Na2Ca3Ta2O9 (R32); DFT-r2SCAN; formation energy per atom -2.97 eV per atom
Zn(OH)F (Pmn21); r2SCAN+rVV10; formation energy per atom -1.84 eV per atom
CaSiN2 (I-42d); r2SCAN+rVV10; formation energy per atom -1.50 eV per atom
orthorhombic Fe$_5$Se$_6$ (Pmm2); DFT-r2SCAN; formation energy per atom -0.36 eV per atom
rhombohedral Th$_{13}$Co$_8$Au$_6$Sn$_{13}$ (R3); DFT-r2SCAN; formation energy per atom -0.58 eV per atom
Rb3InP2 (Ibam); DFT-r2SCAN; formation energy per atom -0.50 eV per atom
tetragonal KFeNiAs$_2$ (I-4m2); DFT-r2SCAN; formation energy per atom -0.42 eV per atom
monoclinic FeSbSe (P2$_1$/c); r2SCAN+rVV10; formation energy per atom -0.17 eV per atom
orthorhombic CsNa$_2$Br$_3$ (Immm); r2SCAN+rVV10; formation energy per atom -1.85 eV per atom
tetragonal MnCrSbO$_6$ (P-42$_1$m); DFT-r2SCAN; formation energy per atom -1.95 eV per atom
trigonal PbGe$_2$O$_6$ (P-31m); DFT-PBEsol; formation energy per atom -1.46 eV per atom
Li4NbSe2Cl3 (P-6m2); HSE06+D3; formation energy per atom -1.77 eV per atom
LaPd3Pt2 (Cmmm); DFT-r2SCAN; formation energy per atom -0.72 eV per atom
orthorhombic CaPt$_3$O$_6$ (Cmmm); DFT-r2SCAN; formation energy per atom -1.24 eV per atom
rhombohedral K$_2$TlRhF$_6$ (R3); DFT-PBEsol; formation energy per atom -2.14 eV per atom
orthorhombic IrBeGe (Pnma); DFT-r2SCAN; formation energy per atom -0.37 eV per atom
Cu4Au2O7 (C2); DFT-r2SCAN; formation energy per atom -0.50 eV per atom
orthorhombic ordered Fr$_2$PdBr$_{2.5}$Cl$_{1.5}$ (Pmm2); r2SCAN+rVV10; formation energy per atom -1.44 eV per atom
monoclinic Rb$_3$NiS$_3$ (C2/m); DFT-r2SCAN; formation energy per atom -1.00 eV per atom
IrGe (C2/m), no spin; DFT-r2SCAN; formation energy per atom -0.28 eV per atom; vs experimental value: IrGe (Pnma): formation enthalpy -66.2 kJ/mol (by direct synthesis calorimetry)
orthorhombic NaMn$_2$F$_6$ (Fdd2); r2SCAN+U; formation energy per atom -2.82 eV per atom
cubic Fe$_9$Co$_{16}$Al$_7$ (Fm-3m); DFT-r2SCAN; formation energy per atom -0.37 eV per atom
RbBaCu2Te4 (P4mm); DFT-r2SCAN; formation energy per atom -0.82 eV per atom
orthorhombic CsNa$_2$BO$_3$ (Pmmn); DFT-PBE; formation energy per atom -1.82 eV per atom